At the MACE-MPA-0 (machine-learned potential) level, CoAuTl2Al2 [R-3m] shows a volume per atom of 21.5 A^3/atom. At the DFT (PBE) level, CSi2O6 [C222] shows a volume per atom of 11.9 A^3/atom. At the DFT (PBE) level, beta-TaNO (+3% strain along [100], no Poisson relaxation) shows an electron band mass of 1.08 m₀. According to DFT (PBE), NiCo₂S₄ (nickel cobalt sulfide) [Fd3̄m, cubic] has an electronic DOS in a window of about ±0.4 eV centered on the Fermi energy of 0.534 states/eV per atom. According to DFT (r2SCAN), ThHg₂ [P6₃/mmc, hexagonal] (-3.6% (101̄0) biaxial strain, out-of-plane dimension fixed) (remark: without LO-TO splitting) has a highest optical phonon frequency at Γ of 150 cm^-1. According to MACE-MPA-0 (machine-learned potential), Fe2Pt3Pd3 [P4mm] has a bulk modulus of 206 GPa. At the DFT (PBEsol) level, ZrSiO₄ (zirconium silicate) [F4̄3m, cubic] (remark: without LO-TO splitting) shows a highest optical phonon frequency at Γ of 1049 cm^-1. In the lab, ZrSiO4 (zircon, tetragonal, I41/amd) shows a highest zone-centre phonon of 1008 cm⁻¹ (Raman spectroscopy). At the DFT (PBE) level, AlRh₂ [I4/mmm, tetragonal] (remark: without LO-TO splitting) shows a highest optical phonon frequency at Γ of 335 cm^-1. At the DFT (PBEsol) level, LuTlSe₂ [R3̄m, rhombohedral] shows a calculated E_gap of 0.81 eV. According to PBE+D3(BJ), AuGaS₂ [P6̄m2, hexagonal] has a heat of formation of -0.17 eV atom⁻¹. According to GLLB-SC, ordered ZrS₁.₅Se₀.₅ [P3m1, trigonal] has a hole effective mass m_h* harmonically averaged over directions of 0.385 m₀. According to DFT-LDA, PtNiTe₂ [R3m, rhombohedral] has a heat of formation of -0.11 eV atom⁻¹. At the PET-OMat-S (machine-learned potential) level, CSi₂ [C2/m, monoclinic] shows a volume per atom of 12.0 A^3/atom. According to DFT (PBE), LuPtSn₂ [P4/mmm, tetragonal] (remark: doubtful: it includes the strain energy of another functional's geometry) has a heat of formation of -0.56 eV atom⁻¹. At the HSE06@PBE level, ordered LuGa₀.₅Al₀.₅O₃ [C2/m, monoclinic] shows a calculated minimum direct band gap of 5.898 eV. At the DFT (PBEsol) level, HgTe [P3221] (+2% biaxial strain in the (0001) plane, other dimensions held) (remark: without LO-TO splitting) shows a highest optical phonon frequency at Γ of 165 cm^-1. Experimentally, HgTe (zinc blende, F-43m) has a highest zone-centre phonon of 116 cm⁻¹ (film, 1.5 K, resonant Raman scattering).